Simulation summary

Task: estimate the the Hubbard-I limit (on PBEsol, with multiplets scaled as the lanthanides' are) result for orthorhombic UCoSi2 (Cmcm).
Answer: valence of the f ion in the Hubbard-I limit 4 and energy to transfer an electron from the valence band to the f shell (Hubbard-I) 0.8 eV

Task: estimate the the Hubbard-I limit (on PBEsol, with multiplets scaled to measurement) result for orthorhombic europium(II) carbodiimide (Pnnm).
Answer: valence of the f ion in the Hubbard-I limit 2